Simulation summary

## TcRhSi2 (space group P21)
time-dependent LDA results
energy loss at the strongest EEL peak by time-dependent density functional theory: 23.3 eV

## Re2Os4AlB5 (space group P-6m2)
r²SCAN results
formation energy: -0.23 eV per atom

## α-quartz-type gallium orthoarsenate (space group P3121)
r2SCAN+rVV10 results
atomic volume: 13.3 Å³/atom
experimental value: volume = 13.63 Å³/atom (293 K, diffraction)

## K2ZnGeS4 (space group P42/nnm)
r2SCAN+rVV10 results
atomic volume: 22.5 Å³/atom

## β-molybdenum(VI) oxide
r2SCAN+D4 results
formation energy: -2.09 eV per atom
experimental value: MoO3 (Pnma): formation enthalpy = -755.3 kJ/mol (298 K)

## SrLuReH6 (space group F-43m)
r²SCAN results
formation energy: -0.55 eV per atom

## PClF2 (space group P21/m)
r2SCAN+rVV10 results
calculated direct band gap: 5.40 eV

## CaC4O4 (calcium squarate) (space group C2/m)
DD-r2SCANH results
DD-r2SCANH minimum direct gap minus fundamental gap: 0.07 eV

## AlAs (aluminum arsenide), carriers: holes
PBEsol, with the gap widened to HSE06's results
optical dielectric constant ε_∞ with the gap opened to match HSE06: 8.4
static permittivity ε_s (HSE06-corrected band gap): 10.4

## huntite-type HoGa3(BO3)4
r²SCAN results
low-frequency dielectric constant: 14.6

## BiCl3 (bismuth trichloride) (space group Immm)
HSE results
calculated direct band gap: 2.96 eV

## LiPdH (space group Pmm2)
r²SCAN results
volumetric mass density: 6.39 g/cm³
DOS at the Fermi level: 0.13 per eV per atom

## TlLa2CuTe4 (space group Cmcm)
r2SCAN+rVV10 results
formation energy: -1.24 eV per atom

## ArZrCl3 (space group P63/mmc)
r2SCAN+rVV10 results
minimum principal-axis plasma energy ħω_p,min: 0.15 eV
solar absorptivity of a planar surface: 72 %
plasmonic figure of merit −ε′/ε″ at 633 nm: 0.00
reflectivity at 633 nm: 33 %

## Nb6PtCd (space group Pm-3)
r²SCAN results
atomic volume: 17.8 Å³/atom

## AgFeSe2 (space group Pna21)
r²SCAN results
calculated direct band gap: 0.80 eV